First-principles data

Crystal  Symmetry  Case  Functional  Remark  Calculated smallest valence-to-conduction band gap at the same k-point [eV]  measured
MoSTe  P-3m1  -1.5% biaxial strain in the (0001) plane  PBE+D3(BJ)  doubtful: the gap is so narrow that the bands may be crossed or inverted  1.280  -
ZrSSe  -  freestanding sheet, in-plane strain: +0.5%, biaxial  PBE  -  1.255  -
PbFe2TiO6  R3  +0.5% biaxial strain in the (0001) plane  PBEsol  -  0.797  -
HfSnSe4  P-3m1  -  GW (G0W0@PBE)  -  1.510  -
CdAl2Se4  Fd-3m  on the lattice of CdCr2Se4  HSE06  -  2.470  unstrained CdAl2Se4 (I-4): band gap 3.07 eV (single crystal, 85 K, transmittance and reflectance)
anatase-type SnO2  -  (001) biaxial strain, ε = -1.2%  GW (G0W0@PBE)  -  3.602  unstrained SnO2 (P42/mnm): band gap 3.5 eV (approximate)
ordered Ga0.25Al0.75N  P-43m, no. 215  +1.8% shear deformation between [001] and [110]  GW (G0W0@PBEsol)  -  4.726  Ga0.25Al0.75N (alloy, wurtzite, P63mc): band gap 5.25 eV (film, 300 K, deep-UV photoluminescence)
ZnSiN2  R3m, no. 160  -  HSE06  -  1.982  -
ScGaAlN3  P3m1, no. 156  -  GW (G0W0@LDA)  -  3.358  -
Al4P3As  R3m  -1% uniaxial strain along [1-100]  r2SCAN+D3(BJ)  -  2.581  -
CdSnO2  P21/m, no. 11  -  HSE06@PBE  -  1.599  -
ordered Ge0.25Si0.75O2  C2, no. 5  (001) biaxial strain, ε = -1.6%  PBEsol  -  4.791  -
sillimanite (Al2SiO5)  -  -  HSE06@PBE  -  7.260  band gap 9.1 eV (single crystal, XPS valence edge plus core-level electron energy loss onset)
ZrSiO4  P2/c, no. 13  at a pressure of 3 GPa  PBE  -  3.823  -
ordered Ge0.5Si0.5O2  Imm2, no. 44  at a pressure of 5 GPa  HSE06@PBE  -  6.269  -
Sr3Zr2O7  I4/mmm, no. 139  -  HSE06  -  5.032  -
alpha-GaN  -  (11-20) biaxial strain, ε = +2.4%  HSE06@PBE  -  2.734  unstrained GaN (P63mc): band gap 3.39 eV (bulk)
ordered Ga0.5Al0.5N  P3m1, no. 156  (11-20) biaxial strain, ε = +1%  GLLB-SC  -  4.328  -
TiSiC2  P63mc, no. 186  [0001] axis strained by +3%, remaining dimensions unchanged  LAK  -  1.557  -
Zr3GeO8  Pmmm, no. 47  +3% uniaxial deformation along [010]  HSE06@PBE  -  2.985  -
ZrS2  P-3m1, no. 164  ε_biax = -1.5% in the (0001) plane, all other strains zero  GW (G0W0@PBEsol)  -  2.202  -
GaAl2N3  P3m1, no. 156  (0001) biaxial strain, ε = +2%  PBE0@PBE  -  4.583  GaAl2N3 (alloy, P63mc): band gap 4.87 eV (film, optical transmittance and reflectance)
Ba3ZrHf2O9  P4/mmm, no. 123  ε_biax = +1% in the (001) plane, all other strains zero  PBE  -  3.436  -
WMoO6  Amm2  +2.4% shear strain between [100] and [010]  PBEsol  doubtful  1.279  -
MoSSe  P-3m1  -  GW (G0W0@LDA)  doubtful  1.992  -
thortveitite-type Cd2As2O7  C2/m  -  HSE06@PBE  -  3.627  -
GaAl5P6  Cm  -  HSE06@PBE  -  2.694  -
BaO2  Pnma, no. 62  -  LAK  -  4.119  -
sulvanite-type Cu3TaSe4  -  -  HSE06  -  3.029  -
InHgAsS3  Cc, no. 9  (001) biaxial strain, ε = -0.75%  HSE06@PBE  -  1.513  -
LiSbTe2  R3m  -  HSE06@PBE  -  0.936  -
ScAlO3  R32  -0.75% biaxial strain in the (10-10) plane  LDA  -  4.316  -